Computed values

Q: What does LDA give for GeSi2 [Imm2, #44] ((001)-plane biaxial strain: -0.8%)?
A: The atomic volume is 20 A^3/atom.

Task: estimate the r2SCAN result for ThPd [Pnma, #62] ((001)-plane biaxial strain: +0.5%).
Answer: atomic volume 24 A^3/atom
Experiment gives unstrained ThPd (Pnma) a volume of 24.25 Å³/atom (diffraction).